NaCl-type HfC, -1.5% biaxial strain in the (110) plane by MACE-MPA-0 (machine-learned potential) -> volume 12.3 Å^3/atom
HfTi3Ge2Si6 in P2 by PBE -> volume 15.2 Å^3/atom
dhcp Al, +2% biaxial strain in the (0001) plane by PBE -> volume 17.0 Å^3/atom; vs observed: unstrained Al (Fm-3m): volume 16.41 Å³/atom (diffraction)
Ba2SnTiO6 in Fm-3m, -2% biaxial strain in the (001) plane by rigid-ion Morse (force field) -> volume 13.1 Å^3/atom